| compound | symmetry | theory | result | measured |
|---|---|---|---|---|
| MnSbS2Br | C2/m | r2SCAN+rVV10 | volume 22.8 Å³/atom | volume 23.38 Å³/atom (diffraction) |
| orthorhombic V₂Al | Immm, No. 71 | r²SCAN | largest atomic moment 1.93 μB; magnetisation 0.00 T; size of the spin polarisation at Fermi level 0.0 % | - |
| tetragonal EuNi₂Si₂ | I4/mmm, No. 139 | r²SCAN | net moment 0.00 μB/atom | - |
| monoclinic Bi₂Cu₇S₇ | Cm, No. 8 | r²SCAN | net moment 0.00 μB/atom | - |
| orthorhombic CsMn₂Sb₂ | Pmmn, No. 59 | r²SCAN | largest atomic moment 4.09 μB; magnetisation 0.00 T; size of the spin polarisation at Fermi level 0.0 %; lead of parallel spins over the best other order -65 meV per magnetic atom | - |
| hexagonal Pd₅Tl | P6̄2m, No. 189 | r²SCAN | energy of formation -0.15 eV/atom | - |
| tetragonal PdPtCuZn | I4/mmm, No. 139 | r2SCAN+rVV10 | energy of formation -0.42 eV/atom | - |
| 3R-NbS₂ | R3m, No. 160 | r2SCAN+D4 | density 4.35 g/cm³; states at Fermi level 0.53 per eV per atom | density 4.4 g/cm³ (rhombohedral, 298 K) |
| Mn3Ti3O8 | P2/c | r2SCAN+U | net moment 0.21 μB/atom | - |
| hexagonal CsLuS₂ | P6₃/mmc, No. 194 | HSE | volume 28.0 Å³/atom | - |
| rhombohedral LuCd₂NbO₆ | R3, No. 146 | r2SCANh | calculated band gap 3.70 eV | - |
| orthorhombic Ca₃Fe₂O₅Br₂ | Cmmm, No. 65 | r2SCAN linear response | magnon bandwidth by linear response 144 meV; Curie-Weiss temperature by linear response -1275 K; magnon speed by linear response 52.2 km/s | - |
| LiBaYSe3 | Cmcm | r2SCAN+rVV10 | calculated band gap 1.85 eV | - |
| Mn4PtAu | P4/mmm | r²SCAN | net moment 0.00 μB/atom | - |
| hexagonal Cs₂KCd₃As₃ | P6₃/mcm, No. 193 | r2SCAN+rVV10 | density 4.86 g/cm³; energy above competing phases 54 meV/atom; cohesive energy 2.25 eV/atom | - |
| antifluorite K2ReCl6 | Fm-3m | GGA-PBE | largest atomic moment 1.76 μB; magnetisation 0.00 T; lead of parallel spins over the best other order -17 meV per magnetic atom | ordered moment 2.6 μB (for Re, 4.2 K) |
| monoclinic BaCr₂Te₄ | P2₁/m, No. 11 | r2SCAN fit to orders | magnon bandwidth by the fit to orders 97 meV; Curie-Weiss temperature by the fit to orders 365 K | - |
| orthorhombic OsSeS | Pca2₁, No. 29 | r²SCAN | net moment 0.00 μB/atom | - |
| Fe9Co4Si3 | R-3m | r²SCAN | volume 11.1 Å³/atom | - |
| orthorhombic FeOsO₄ | P2₁2₁2, No. 18 | r2SCAN+U | calculated least direct gap 0.37 eV | - |
| tetragonal Na₂ZnH₄ | I4̄, No. 82 | HSE | calculated least direct gap 5.21 eV | - |
| monoclinic VCl₂·2H₂O | C2/m, No. 12 | r2SCAN+rVV10 | volume 13.2 Å³/atom | - |
| monoclinic BaS₂O₇ | P2/c, No. 13 | r²SCAN | electronic permittivity by r2SCAN 2.35 | - |
| triclinic Co₃(PO₄)₂(OH)₂ | P1̄, No. 2 | r2SCAN+U | largest atomic moment 3.07 μB; magnetisation 0.07 T; lead of parallel spins over the best other order -26 meV per magnetic atom | - |